Hf<sub>2</sub>NbTe<sub>6</sub> in P-31c by r2SCAN+D3(BJ) -> enthalpy of formation -0.79 eV per atom
BeHg<sub>3</sub>STe<sub>3</sub> in R3m by PBEsol -> enthalpy of formation -0.12 eV per atom
Sc<sub>4</sub>RhCu<sub>2</sub>Al in R-3m by r2SCAN -> enthalpy of formation -0.54 eV per atom
NbMoS<sub>4</sub> in P2/m by HSE06+D3(BJ) (remark: doubtful: it includes the strain energy of another functional's geometry) -> enthalpy of formation -0.93 eV per atom
K2WCl4I2 in I4/mmm by PET-OMat-S (machine-learned potential) -> enthalpy of formation -1.28 eV per atom
Y<sub>6</sub>RuO<sub>12</sub> in R-3 by r2SCAN -> enthalpy of formation -3.34 eV per atom
Mg2Zn3S2Te3 in R3m by PBEsol -> enthalpy of formation -0.69 eV per atom
W<sub>2</sub>VS<sub>5</sub>Te in P3m1 by r2SCAN (remark: doubtful: it includes the strain energy of another functional's geometry) -> enthalpy of formation -0.78 eV per atom
MgSiSbAs in I212121 by r2SCAN -> enthalpy of formation -0.24 eV per atom
CdZn<sub>3</sub>O<sub>4</sub> in Cm by PBEsol -> enthalpy of formation -1.34 eV per atom
Ru<sub>2</sub>NiAl<sub>2</sub> in I4mm by HSE06 (remark: doubtful: it includes the strain energy of another functional's geometry) -> enthalpy of formation -0.52 eV per atom
KSb in P2<sub>1</sub>/c by r2SCAN -> enthalpy of formation -0.58 eV per atom [experimental value: formation enthalpy = -82.42 kJ/mol (298.15 K, National Bureau of Standards selected value)]
Y<sub>4</sub>CGa<sub>2</sub> in I4/mmm by r2SCAN -> enthalpy of formation -0.59 eV per atom
VRuCu<sub>2</sub> in P4/mmm by vdW-DF-cx (remark: doubtful: it includes the strain energy of another functional's geometry) -> enthalpy of formation 0.02 eV per atom
Li<sub>2</sub>Ta<sub>2</sub>SeS<sub>3</sub> in P3m1 by RPA@r2SCAN (remark: doubtful: it includes the strain energy of another functional's geometry) -> enthalpy of formation -1.43 eV per atom
Pb<sub>2</sub>SeTe in Fd-3m by PBEsol -> enthalpy of formation -0.45 eV per atom
Rh<sub>3</sub>Zn<sub>2</sub>Sb in P-3m1 by PBEsol -> enthalpy of formation -0.43 eV per atom
ReNb<sub>2</sub>WSe<sub>8</sub> in Pmm2 by LDA (remark: doubtful: it includes the strain energy of another functional's geometry) -> enthalpy of formation -0.72 eV per atom
Sr2ZnGeN in P21/m by PET-OMat-S (machine-learned potential) -> enthalpy of formation -0.56 eV per atom
Zr<sub>2</sub>Ru<sub>3</sub>PtSi<sub>2</sub>Ge in Amm2 by PBEsol -> enthalpy of formation -0.75 eV per atom
Nb<sub>3</sub>GaC<sub>2</sub> in P6<sub>3</sub>/mmc by PBEsol -> enthalpy of formation -0.65 eV per atom
Lu<sub>4</sub>CSe<sub>3</sub> in Cmmm by SevenNet-0 (machine-learned potential) -> enthalpy of formation -1.49 eV per atom
Pt<sub>8</sub>Ni in I4/mmm by PET-OMat-S (machine-learned potential) -> enthalpy of formation -0.03 eV per atom
ZrTaV<sub>2</sub>O<sub>6</sub> in R3 by WC (remark: doubtful: it includes the strain energy of another functional's geometry) -> enthalpy of formation -2.60 eV per atom
Ag3Mn3VTe8 in R-3m by PBEsol -> enthalpy of formation -0.07 eV per atom
Sc<sub>5</sub>Sb<sub>4</sub>Se in I4/m by r2SCAN+SOC (remark: doubtful: it includes the strain energy of another functional's geometry) -> enthalpy of formation -1.28 eV per atom
WSn<sub>3</sub>S<sub>2</sub>Se<sub>6</sub> in P3m1 by LDA (remark: doubtful: it includes the strain energy of another functional's geometry) -> enthalpy of formation -0.18 eV per atom
Sc<sub>5</sub>SeS<sub>4</sub> in R-3m by MS-PBEl -> enthalpy of formation -1.80 eV per atom
TiZnGa in P6<sub>3</sub>/mmc by PBEsol -> enthalpy of formation -0.38 eV per atom
PoSbBr in P3m1 by RPA@r2SCAN -> enthalpy of formation -0.40 eV per atom
Ti<sub>2</sub>SnPtS<sub>8</sub> in P3m1 by rev-vdW-DF2 -> enthalpy of formation -0.96 eV per atom
NbTi<sub>2</sub>SiC<sub>4</sub> in P3m1 by N12 -> enthalpy of formation 0.03 eV per atom